Computed values

DFT (PBE) predicts that monoclinic Cu7VAs4 in C2/c, No. 15 has a largest atomic spin magnetic moment of 0.000 Bohr magnetons. DFT (r2SCAN) predicts that monoclinic Mg2Cr2Ta2O9 in C2/c, No. 15 has a net spin moment of 0.53 Bohr magnetons per atom. DFT (PBE) gives orthorhombic Ta2WZrSi4 in Pmm2, No. 25 a formation energy from the elements of -0.24 eV atom⁻¹. PBE+D3(BJ) predicts that monoclinic NbPtTe4 in P2/m, No. 10 has a density of states within about 0.2 eV of the Fermi energy of 0.643 states/eV per atom. DFT (PBE) predicts that wurtzite AlSb (+1% biaxial strain in the (11-20) plane) has a lattice parameter along the a axis of 4.421 Å, a unit cell dimension c of 7.304 Å, a mass density of 4.027 g/cm3, an average nearest-neighbor distance ⟨dNN⟩ of 2.703 Å, a minimum first-shell distance around Al of 2.703 Å and a longest Al–neighbour distance in the first coordination sphere of 2.726 Å. Measurements on unstrained AlSb (F-43m) find a density of 4.28 g/cm³. SevenNet-0+D3(BJ) (machine-learned potential) gives orthorhombic Sn2SiGeO8 in Imm2, No. 44 a formation energy from the elements of -1.94 eV atom⁻¹. DFT (LDA) predicts that rhombohedral In5PAs2Sb2 in R3m, No. 160 (+2% biaxial strain in the (0001) plane) has a volume of 30.5 A^3/atom. HSE06@PBE gives a 2D form of MoSe2 an ionization energy of 5.44 eV. PET-OMat-S+D3(BJ) (machine-learned potential) gives tetragonal GeWO5 in I4mm, No. 107 (remark: without LO-TO splitting) a highest phonon wavenumber at q = 0 (without LO–TO splitting) of 1029 cm⁻¹. MACE-MPA-0 (machine-learned potential) gives orthorhombic Hf2TiNb2N5 in Immm, No. 71 (+1.5% biaxial strain in the (010) plane) a volume of 11.3 A^3/atom. DFT (PBE) gives tetragonal Zr2SnSiO8 in I-4m2, No. 119 a volume of 12.4 A^3/atom. DFT (PBEsol) gives hexagonal CdSe (+2% uniaxial strain along [0001]) a volume of 28.5 A^3/atom. As measured, unstrained CdSe (P63mc) has a volume of 28.05 Å³/atom (diffraction). DFT (r2SCAN) gives tetragonal BaCaTiO4 in I4mm, No. 107 (remark: doubtful) an electron effective mass of 0.67 m0. HSE06@PBE predicts that rhombohedral Rb4ZnPAs in R3m, No. 160 (on the lattice of K4ZnPAs) has a calculated smallest valence-to-conduction band gap at the same k-point of 1.782 eV. DFT (PBEsol) gives tetragonal perovskite SrHfO3 (-2.25% biaxial strain in the (001) plane) a (001) out-of-plane strain of 1.185 %. DFT (PBE) gives orthorhombic InAl2PAs2 in Imm2, No. 44 (-1.2% biaxial strain in the (010) plane) a lowest optical phonon frequency at Γ (imaginary shown as negative) of 75.53 cm⁻¹, a relative permittivity εr (electronic contribution, averaged over directions) of 10.11 and a n_avg (long-wavelength limit, mean over directions) of 3.180. DFT (PBE) gives tetragonal TiNbO4 in I-4m2, No. 119 (+1.5% uniaxial strain along [100]) a net spin moment of 0.11 Bohr magnetons per atom. DFT (r2SCAN) predicts that TaNbCN in R3m has a density of states within about 0.2 eV of the Fermi energy of 0.268 states/eV per atom and an average band velocity magnitude at EF of 8.258 10⁵ m/s. PET-OMat-S (machine-learned potential) gives cubic YGa3 in Pm-3m, No. 221 a polycrystalline longitudinal sound velocity of 4.065 km/s, a speed of sound (shear waves, polycrystal) of 2.268 km/s and a Debye temperature (elastic) of 278.0 K. PET-OMAD-S (machine-learned potential) gives HfSi3O8 in C2 (+1.6% uniaxial strain along [001], other dimensions held) a total energy per atom referenced to zero strain of 0.539 meV/atom and a uniaxial stress (+ tensile, − compressive) of 0.597 GPa. DFT (PBEsol) predicts that T′-phase La2CuO4 has a mass density of 6.865 g/cm3, an average nearest-neighbor distance ⟨dNN⟩ of 2.194 Å, a lattice parameter along the a axis of 3.962 Å, a unit cell dimension c of 12.49 Å and a ⟨dNN⟩ (La site, 8-fold coordination) of 2.533 Å. When it is measured, a = 3.79, c = 13.19 Å (K2NiF4 type, oxygen excess delta, non-superconducting). When La2CuO4 (Cmce) is measured, the density is 7.03 g/cm³ (single crystal, annealed in N2). DFT (PBEsol) predicts that Pb4SnSe5 in I4/mmm (-0.8% biaxial strain in the (001) plane) has a total energy per atom referenced to zero strain of 1.736 meV/atom and a mean biaxial stress (tension positive) of -1.225 GPa. HSEsol predicts that La2Ti2O7 in Cmc21 (-0.5% biaxial strain in the (010) plane) has a calculated smallest valence-to-conduction band gap at the same k-point of 4.511 eV. Experiment gives unstrained La2Ti2O7 (monoclinic perovskite, P21) a band gap of 3.8 eV. HSE06@PBE gives trigonal Ga2AlN3 in P3m1, No. 156 (+1% biaxial strain in the (0001) plane) a calculated smallest valence-to-conduction band gap at the same k-point of 3.368 eV. When Ga2AlN3 (alloy, P63mc) is measured, the band gap is 4.09 eV (film, photoluminescence peak). DFT (PBEsol) predicts that monoclinic Ag2NiSn in Pm, No. 6 has a density of states within about 0.2 eV of the Fermi energy of 0.409 states/eV per atom. GFN1-xTB (tight binding) predicts that zinc-blende SiGe in F-43m has a volume of 23.1 A^3/atom. HSE06@PBE gives SnGeSi8C10 in Pm (+3.6% shear strain between [001] and [010]) a calculated smallest valence-to-conduction band gap at the same k-point of 2.015 eV. MACE-MPA-0 (machine-learned potential) predicts that rhombohedral InGa4As5 in R3m, No. 160 has a bulk modulus of 58 GPa. r²SCAN+D3(BJ) predicts that trigonal Al3B5N8 in P3m1, No. 156 has a volume of 10.1 A^3/atom. DFT (PBE) gives tetragonal BaSrZrSnO6 in P4/mmm, No. 123 a calculated smallest valence-to-conduction band gap at the same k-point of 1.629 eV. DFT (r2SCAN) gives rhombohedral KNbS3 in R3m, No. 160 a formation energy from the elements of -1.21 eV atom⁻¹. DFT (PBE) predicts that orthorhombic Ba4BiAs in Cmcm, No. 63 (+2.25% biaxial strain in the (100) plane, other dimensions held) (remark: doubtful) has a total energy per atom referenced to zero strain of 7.509 meV/atom.